Calculated properties

| formula | symmetry | system | functional | result | experiment |
|---|---|---|---|---|---|
| Mg2ZnS3 | Fdd2 | - | DFT (r2SCAN) | calculated band gap 3.59 eV | - |
| PbO | P4/nmm | - | DFT (r2SCAN) | energy of formation -1.25 eV per atom | formation enthalpy = -217.3 kJ/mol (litharge, 298 K) |
| Zn8Ge4Si4BiP15 | P1 | (-111) surface | DFT (r2SCAN) | surface energy 0.95 J/m² | - |
| WTe3O12 | P-1 | - | r²SCAN+rVV10 | density 6.81 g/cm³; energy above competing phases 10 meV/atom; cohesive energy 4.46 eV/atom | - |
| dolomite-type BaSn(BO3)2 | - | - | DFT (r2SCAN) | depth of the self-trapped hole's level 2.26 eV; hole self-trapping energy 0.89 eV | - |
| Mg16S15Br | I-43m | (110) surface | DFT-PBEsol | surface energy 0.57 J/m² | - |
| HfW2O8 | C2/c | - | hybrid DFT (HSE06) | calculated least direct gap 5.05 eV | - |
| Ag13Au3 | Amm2 | - | DFT (r2SCAN) | volume 17.3 Å³ per atom | - |
| antifluorite Mg2Sn | Fm-3m | - | DFT (r2SCAN) | volume 25.7 Å³ per atom | volume = 25.73 Å³/atom (diffraction) |
| Zr7In3N2 | Cmmm | - | DFT (r2SCAN) | shear modulus 54 GPa; Young's modulus 141 GPa | - |
| Hf2TiO6 | P42/mnm | - | DD-RSH-CAM with spin-orbit coupling | calculated band gap 5.48 eV | - |
| Ta2NbIr | Fm-3m | - | DFT (r2SCAN) | net moment 0.00 μB per atom | - |
| MgNi12Al3 | P4/mmm | - | DFT (r2SCAN) | shear modulus 94 GPa; Young's modulus 241 GPa | - |
| NiGe(BO3)2 | R-3 | neutral vacant oxygen site (Va_{O}) | r²SCAN+U | change of the net moment by a vacancy 0.00 μB | - |
| BiSc11W12O48 | P2/m | - | r²SCAN+U | energy of formation -2.82 eV per atom | - |
| Sc3MgAg4 | R-3m | (01-15) surface | DFT (r2SCAN) | surface energy 1.26 J/m² | - |
| Al2O3 | Pna21 | - | DFT (r2SCAN) | volume 9.0 Å³ per atom | volume = 9.03 Å³/atom (diffraction) |
| Ga3AlP4 | P-43m | - | DD-r²SCANH with spin-orbit coupling | excess of the least direct gap over the band gap by DD-r2SCANH 0.04 eV | - |
| In3AlO6 | R-3 | - | hybrid DFT (HSE06) | calculated least direct gap 3.53 eV; density 6.60 g/cm³; energy above competing phases 26 meV/atom | - |
| In7GaSb24S48 | Cm | - | HSE06+D3 | calculated band gap 1.99 eV | - |
| Tl2SbSe | P4/mmm | - | r²SCAN+rVV10 | energy of the cheapest swap of two unlike atoms -0.35 eV | - |
| Ba2Sb2O7 | Imma | - | a fit to the RPA's screening (on r²SCAN's bands) | inverse range of the screening 1.40 Å⁻¹ | - |
| Nb3Se2 | I4/mmm | (001) surface | r²SCAN+rVV10 | surface energy 0.25 J/m² | - |
| Ga3SiCN3 | Pmn21 | - | HSE06+D3 | calculated band gap 3.67 eV | - |
| NpSe3 | P21/m | - | r²SCAN+rVV10 | volume 27.1 Å³ per atom | - |
| Hf3Cu4Si2 | P-62m | - | DFT (r2SCAN) | energy of the cheapest swap of two unlike atoms 0.92 eV | - |
| Ni3O4 | Cmmm | - | DFT (r2SCAN) | largest atomic moment 1.58 μB; magnetisation 0.00 T; lead of parallel spins over the best other order -171 meV per magnetic atom | - |
| Ni2Te4I | C2/m | - | r²SCAN+rVV10 | density 6.86 g/cm³; energy above competing phases 69 meV/atom; cohesive energy 3.20 eV/atom; states at Fermi level 0.45 per eV per atom | - |
| MnP-type PtGe | Pnma | (011) surface | BEEF-vdW, on RPBE's structures | adsorption energy of O by BEEF-vdW 1.00 eV; adsorption energy of CO by BEEF-vdW -0.47 eV; adsorption energy of O less that of CO by BEEF-vdW 1.47 eV | - |
| HfTi3 | P6/mmm | (40-41) surface | r²SCAN+rVV10 | surface energy 2.21 J/m² | - |
| Cr3Al2B4 | Immm | - | DFT (r2SCAN) | energy of formation -0.33 eV per atom | - |
| Al2Te2S | Pmmn | - | optB86b-vdW | calculated least direct gap 2.03 eV | - |